Simulation summary

Al$_2$In$_3$P$_4$As (100) surface in No. 5, film thickness 18.2 Å
functional: r²SCAN+D3(BJ)
remark: doubtful: it includes the strain energy of another functional's geometry
surface energy: 1.68 J/m2

MoWS$_4$ in No. 8, 2D slab, 1-layer
functional: rev-vdW-DF2
calculated smallest direct gap: 1.761 eV
experiment: bulk MoWS4 (alloy, P63/mmc): smallest direct gap = 1.85 eV (photoluminescence)

ZnPd$_2$Mg$_6$ in No. 164
functional: TM
remark: doubtful: it includes the strain energy of another functional's geometry
formation energy: -0.29 eV/atom

TaVRuAl in F-43m, neutral Ta vacancy, 32-atom cell
functional: MS0
remark: doubtful: the moment doesn't fit the electron count, so bands are partly filled on this k-mesh
net spin moment of the cell: 19.13 μB
largest spin moment on one atom: 2.180 μB

rock-salt indium arsenide, antimony substituting for indium, substituted fraction x = 1/27
functional: r2SCAN meta-GGA
lattice constant a: 5.689 Å
mean distance from the doped site to its 6 nearest neighbours: 2.839 Å
change in volume per atom: 0.213 %

TaTiMg in No. 129, tungsten substituting for tantalum, substituted fraction x = 1/8
functional: HSE06 hybrid DFT
substitution energy: -0.19 eV

monteponite (cadmium oxide), nickel substituting for cadmium, substituted fraction x = 1/16
functional: AM05
density of states within about 0.4 eV of the Fermi level: 0.220 states/eV per atom
spin polarisation near the Fermi level: -30.29 %
net spin moment of the cell: 2.179 μB
largest spin moment on one atom: 1.552 μB

MnYbSb$_2$ in No. 129, iron substituting for manganese, substituted fraction x = 1/8
functional: BEEF-vdW
remark: doubtful: it includes the strain energy of another functional's geometry
substitution energy: 0.27 eV

NiIr$_7$Fe$_4$ in No. 164
functional: PBEsol+DMFT
largest lasting moment of a d shell in the paramagnet: 1.562 μB
largest instantaneous moment of a d shell: 2.305 μB

ZrHf$_3$S$_2$Se$_6$ in No. 6, 2D slab, 2 monolayers
functional: HSE06+D3
ionization potential: 6.24 eV

AgLaSeTe in No. 166, nitrogen substituting for selenium, substituted fraction x = 1/8
functional: N12
calculated widest gap near the Fermi level: 1.399 eV
calculated gap between filled and empty levels: 0.000 eV

HgCdSTe in No. 6, neutral mercury on the cadmium site (next to 2 S and 2 Te), periodic cell with 24 atoms
functional: HSE06 hybrid DFT
calculated widest gap near the Fermi level: 0.352 eV
calculated gap between filled and empty levels: 0.352 eV

HgGeSe in Pmn21, (110) surface, 9.9 Å film
functional: HSE12
calculated smallest direct gap: 1.306 eV

La3BiS2 in P-3m1
functional: GGA-PBEsol
remark: without LO-TO splitting
highest zone-center phonon: 248 cm-1

Al2SSe2 in I41md, As substituting for S, 1 in 6
functional: DFT-LDA
calculated gap between filled and empty levels: 0.276 eV

ZrSc$_2$O (10$\bar{1}$0) surface in No. 194, film thickness 10.9 Å
functional: vdW-DF3-opt1
remark: doubtful: it includes the strain energy of another functional's geometry
surface energy: 1.80 J/m2